DFT results

PaVO₅ in Pma2 by r2SCAN => total magnetic moment per atom 0.00 μB/atom
MnCr₂O₄ (manganese(II) chromite) in Fd3̄m by r2SCAN+U => G 71 GPa, Young's modulus 188 GPa
SbSi₆N₇ in P31c by HSE06 => formation energy from the elements -0.71 eV atom⁻¹
HgScIO6 in P312, (0001) surface by r2SCAN+rVV10 => ionization potential (semilocal DFT) 7.64 eV, semilocal EA 6.32 eV
Li₁₂Zr₄Nb₄Te₇SeO₄₈ in P1 by r2SCANh => calculated band-gap energy 3.44 eV
LaInS₂ in P6₃/mmc by r2SCAN+rVV10 => volume 28.5 Å3/atom
Mg₂Cd₂TeSe₃ in C2, H in an interstitial position by r2SCAN+rVV10, against HSE06's band edges => energy separation between the deepest defect level and the nearest band edge 0.90 eV, donor transition level below the conduction band minimum 0.90 eV, acceptor transition level relative to the valence band maximum 1.48 eV, formation energy of H_i⁺ at the VBM 0.51 eV
CuAl₂PN₄ in Pmn2₁ by r2SCAN => calculated min. direct gap 2.93 eV
PbLu₅Y₆O₁₈ in Pm by HSE06 => calculated band-gap energy 1.74 eV
Nb₄Sn₂C₃ in P3̄m1 by r2SCAN+rVV10 => volume 14.5 Å3/atom
TeSe₃O in P1 by HSE06 => calculated min. direct gap 2.13 eV
Sr2CaAl2As2P2 in C2/c by r2SCAN => formation energy from the elements -1.21 eV atom⁻¹
Hf₄TlGaPbN₂ in P3m1 by r2SCAN => D_calc 12.71 g/cm^3, decomposition energy ΔEd (compound minus competing phases) 173 meV atom⁻¹, atomization energy per atom 5.64 eV atom⁻¹, density of states at the Fermi level 0.35 per eV per atom
double perovskite Ba₂CaMoO₆ by r2SCAN => volume 14.8 Å3/atom; vs experiment: volume = 14.71 Å³/atom (diffraction)
KZr₂N₃ in P3̄m1 by r2SCAN => B0 138 GPa
Nd₂Ti₃O₉(110) surface in Cm by r2SCAN => E_surf 1.21 J m⁻²
Ba₄Sc₃TcO₁₂ in R3̄m by r2SCAN => volume 14.1 Å3/atom
KNaAl₂Te₂S₂ in P1̄ by r2SCAN+rVV10 => G 11 GPa, Young's modulus 28 GPa
EuRu₂P₂ in I4/mmm, He in an interstitial position by r2SCAN (remark: in a cell of 15 atoms) => He binding energy (one added atom) -1.46 eV, ΔV_rel(He_i) 11.7 Å^3
CsLa₄Al₂Si₈ in P3̄m1 by r2SCAN => D_calc 4.44 g/cm^3, decomposition energy ΔEd (compound minus competing phases) 77 meV atom⁻¹, atomization energy per atom 4.59 eV atom⁻¹, density of states at the Fermi level 0.43 per eV per atom
InN (indium mononitride) by r2SCAN => formation energy from the elements -0.10 eV atom⁻¹; vs experiment: formation enthalpy = -17 kJ/mol (298 K, Barin thermochemical tables)
Rh₃In₅GaTe in Fmm2 by r2SCAN => G 44 GPa, Young's modulus 115 GPa
Cu4Sn3Sb in P63/mmc by r2SCAN+rVV10 => calculated band-gap energy 0.00 eV
BiO₂ (dibismuth tetroxide) in C2/c by HSE06 => calculated min. direct gap 2.42 eV, calculated band gap in the presence of spin-orbit coupling 2.34 eV; vs experiment: optical gap = 2.0 eV (monoclinic, powder, UV-Vis diffuse reflectance), optical gap = 2.0 eV (at an unstated temperature)